Compound & Space group & Case & Functional & Calculated smallest direct gap [eV] & measured \\
\hline
Hf2GeTiO8 & No. 25 & on the lattice of Hf2ZrTiO8 & GGA-PBE & 1.165 & - \\
ordered W0.5Mo0.5Te2 & No. 187 & - & GW (G₀W₀@LDA) & 1.158 & - \\
silicon carbide & No. 166 & - & PBE+D4 & 2.035 & SiC (3C, F-43m): smallest direct gap 6.0 eV (298 K) \\
strontium sulfite & No. 11 & - & HSE06@PBE & 5.928 & - \\
LiAgCl2 & No. 166 & -1% uniaxial strain along [0001] & PBE0@PBE & 5.285 & - \\
Ga2AlN3 & No. 9 & -3% biaxial strain in the (001) plane, other dimensions held & PBE0@PBE & 4.652 & Ga2AlN3 (alloy, P63mc): band gap 4.09 eV (film, photoluminescence peak) \\
zinc oxide & No. 194 & - & GW (G₀W₀@LDA) & 2.214 & ZnO (P63mc): band gap 3.4 eV \\
BaO & P4/nmm & - & r²SCAN & 4.211 & BaO (NaCl type, Fm-3m): smallest direct gap 3.98 eV (single crystal, 2 K, direct gap at X point) \\